DFT results

## Mn2Se2S [R-3m]
r²SCAN+rVV10 results
volume: 19.7 Å³ per atom

## PbGeSbO6 [P-31c]
DFT (r2SCAN) results
volume: 12.6 Å³ per atom

## KTl3Cl4 (potassium thallium chloride) [Cmmm]
r²SCAN+rVV10 results
volume: 31.8 Å³ per atom

## Tl3PaPu2Te6 (thallium protactinium plutonium telluride) [C2/m]
r²SCAN+rVV10 results
volume: 35.6 Å³ per atom

## C18H38FeN14Ni [P-1]
r²SCAN+rVV10 results
volume: 8.2 Å³ per atom

## K2PuSnS4 (potassium plutonium tin sulfide) [P2/m]
r²SCAN+rVV10 results
volume: 26.3 Å³ per atom

## strontium niobium oxynitride [P4_2/mcm]
DFT (r2SCAN) results
volume: 13.2 Å³ per atom

## RhPtZnAl intermetallic [F-43m]
DFT (r2SCAN) results
volume: 13.7 Å³ per atom

## Zr2VSi2 (zirconium vanadium silicide) [P4/mbm]
DFT (r2SCAN) results
volume: 17.1 Å³ per atom

## U4PdGa12 intermetallic [Im-3m]
DFT (r2SCAN) results
volume: 18.8 Å³ per atom

## BaRh2Cu intermetallic [R-3m]
DFT (r2SCAN) results
volume: 22.7 Å³ per atom

## La4IrSn intermetallic [P2_1/m]
DFT (r2SCAN) results
volume: 32.6 Å³ per atom

## germanium(II) sulfide [P4_2/mnm]
DFT (r2SCAN) results
volume: 20.9 Å³ per atom
lab value: GeS (Pnma): volume 20.48 Å³/atom (diffraction)

## Sr3Pb3SnS8 (strontium lead tin sulfide) [R-3m]
r²SCAN+rVV10 results
volume: 27.9 Å³ per atom

## Sr2Pd3P3 (strontium palladium phosphide) [Immm]
DFT (r2SCAN) results
volume: 19.1 Å³ per atom
lab value: Sr2Pd3P3 (Pmmm): volume 18.92 Å³/atom (diffraction)

## magnesium dihydride [Pbca]
DFT (r2SCAN) results
volume: 8.9 Å³ per atom
lab value: MgH2 (P42/mnm): volume 10.27 Å³/atom (diffraction)

## Cs2AgLaI6 (cesium silver lanthanum iodide) [P-3m1]
r²SCAN+rVV10 results
volume: 43.7 Å³ per atom

## NiPd2Pt9 intermetallic [P4/mmm]
DFT (r2SCAN) results
volume: 14.9 Å³ per atom

## La13In2 intermetallic [P-1]
DFT (r2SCAN) results
volume: 36.5 Å³ per atom

## Sc2Pd5Sn intermetallic [Pbam]
DFT (r2SCAN) results
volume: 16.7 Å³ per atom

## SbNS2Cl6 [Immm]
r²SCAN+rVV10 results
volume: 25.2 Å³ per atom
lab value: volume 26.22 Å³/atom (diffraction)

## FrCoS2 (francium cobalt sulfide) [Immm]
r²SCAN+rVV10 results
volume: 28.6 Å³ per atom

## La2MgNi4Sb3 (lanthanum magnesium nickel antimonide) [P-4m2]
DFT (r2SCAN) results
volume: 19.8 Å³ per atom

## Y2Cu3Ga5 intermetallic [Ibam]
DFT (r2SCAN) results
volume: 17.1 Å³ per atom

## potassium hexachlorotantalate(IV) [I4/mmm]
r²SCAN+rVV10 results
volume: 26.2 Å³ per atom
lab value: K2TaCl6 (Fm-3m): volume 27.72 Å³/atom (293 K, diffraction)

## CoPt2 intermetallic [I4/mmm]
DFT (r2SCAN) results
volume: 14.0 Å³ per atom

## Ta2Co3Ir3 intermetallic [Pmmm]
DFT (r2SCAN) results
volume: 13.6 Å³ per atom

## TlPSe2S [Immm]
r²SCAN+rVV10 results
volume: 26.3 Å³ per atom

## La2O2ICl [P4mm]
DFT (r2SCAN) results
volume: 23.3 Å³ per atom

## K2Sc2SnSe6 (potassium scandium tin selenide) [C2/m]
r²SCAN+rVV10 results
volume: 28.0 Å³ per atom

## Mo4Zr2C3As3 [C2/c]
DFT (r2SCAN) results
volume: 14.2 Å³ per atom

## FePd6Cu2 intermetallic [C2/m]
DFT (r2SCAN) results
volume: 14.0 Å³ per atom